First-principles data

TaO2 in P21/c
functional: DFT (r2SCAN)
volume per atom: 11.7 A^3/atom
experimental value: TaO2 (I41/a): volume = 11.31 Å³/atom (diffraction)

Cs₂NaMoF₆ (cesium sodium molybdenum fluoride) in Fm3̄m, no. 225
functional: DFT-PBEsol
volume per atom: 17.0 A^3/atom

NiRuAs4 in C2/m
functional: DFT (r2SCAN)
mass density: 7.62 g cm⁻³
E_coh per atom: 4.06 eV atom⁻¹

lead tetrafluoride in I4/mmm, no. 139
functional: AFQMC on cohesion (with the RPA's size correction)
atomisation energy per atom calculated with AFQMC: 3.38 eV atom⁻¹
proportion of the cohesion energy arising from correlation effects: 45 %
experimental value: cohesive energy = 3.02 eV per atom (heats of formation)

ZnHgSiTe₄ in I4̄, no. 82
functional: hybrid DFT (HSE06)
calculated energy gap: 1.42 eV

NaIn₄Br₅ (sodium indium bromide) in Immm, no. 71
functional: HSE06 with spin-orbit coupling
HSE06 band-gap energy (SOC included): 1.04 eV
HSE06 spin-splitting energy ΔE at the VBM: 0.000 meV
Rashba parameter at the valence band maximum (HSE06): 0.00 eV Å
HSE06 spin splitting at the conduction band minimum: 0.000 meV
CBM Rashba splitting coefficient calculated with HSE06: 0.00 eV Å
ΔE_valley (VBM, HSE06): 0.000 meV

Li3Ni4CrO8 in C2/m
functional: DFT (r2SCAN)
mass density: 5.25 g cm⁻³
E_hull (compound itself excluded from the hull): 9 meV atom⁻¹
E_coh per atom: 4.78 eV atom⁻¹
total density of states (TDOS) at EF: 0.18 per eV per atom

La₂ZrS₅ (lanthanum zirconium sulfide) in C2/c, no. 15
functional: DFT (r2SCAN)
mass of sulfur liberated in step 1 relative to initial sample mass: 6.1 %

bismuth(III) oxide in C2/c, no. 15
functional: DFT-PBE
calculated direct band gap: 2.14 eV
experimental value: Bi2O3 (β, tetragonal, P-421c): band gap = 2.58 eV

AlSiTe₃ in P3̄1m, no. 162
functional: HSEsol
calculated direct band gap: 1.88 eV
calculated Eg (with SOC): 1.48 eV
mass density: 5.03 g cm⁻³
E_hull (compound itself excluded from the hull): -42 meV atom⁻¹

BiC₆F₃ in P3m1, no. 156
functional: r2SCAN+rVV10
enthalpy of formation: -0.98 eV atom⁻¹

SOCl3 in P1
functional: DFT (r2SCAN)
volume per atom: 28.6 A^3/atom

rhombohedral BaTiO3 in R3m
functional: r2SCANh
calculated direct band gap: 4.12 eV
mass density: 5.99 g cm⁻³
E_hull (compound itself excluded from the hull): -40 meV atom⁻¹
experimental value: BaTiO3 (P4mm): smallest direct gap = 3.05 eV (298 K, optical absorption); BaTiO3 (phase not stated): density = 5.9873 g/cm³ (powder, X-ray density, calcined at 900 C, X-ray diffraction)

La₂Rh₃PtSi₄ (lanthanum rhodium platinum silicide) in Ibam, no. 72
functional: DFT (r2SCAN)
magnetic moment per atom: 0.00 μB per atom

CsMn4As3 in P4/mmm
functional: DFT (r2SCAN)
maximum atomic magnetic moment μ_max: 3.99 μ_B
Js: 0.00 T
lowest energy among non-FM spin configurations, referenced to FM: -387 meV per magnetic atom

Rb₂PH₂ in Imm2, no. 44
functional: DFT (r2SCAN)
calculated direct band gap: 1.25 eV

magnesium dimolybdate in C2, no. 5
functional: hybrid DFT (HSE06)
magnetic moment per atom: 0.00 μB per atom

Fe₂RuCl₆ (iron ruthenium chloride) in P1̄, no. 2
functional: r2SCAN+rVV10
calculated energy gap: 0.70 eV

CsCdAs (cesium cadmium arsenide) in P6₃/mmc, no. 194
functional: DFT (r2SCAN)
enthalpy of formation: -0.53 eV atom⁻¹

ordered Cs₀.₇₅Rb₀.₂₅Sn in P2₁/m, no. 11
functional: DFT (r2SCAN)
mass density: 4.14 g cm⁻³
E_coh per atom: 2.37 eV atom⁻¹

Cs2Sn2O3 in R-3m
functional: DD-r2SCANH with spin-orbit coupling
Eg^dir − Eg (DD-r2SCANH): 0.00 eV

CsCl-type AuMg
functional: DFT (r2SCAN)
mass density: 10.50 g cm⁻³
E_hull (compound itself excluded from the hull): -52 meV atom⁻¹
E_coh per atom: 3.18 eV atom⁻¹
total density of states (TDOS) at EF: 0.27 per eV per atom

K₂IrTlH₆ (potassium iridium thallium hydride) in Fm3̄m, no. 225, start: HSE06
functional: derived from G0W0@HSE06
band gap increase from HSE06 to G0W0: 1.04 eV

Ca(BH4)2 in P-42m
functional: DFT (r2SCAN)
volume per atom: 9.5 A^3/atom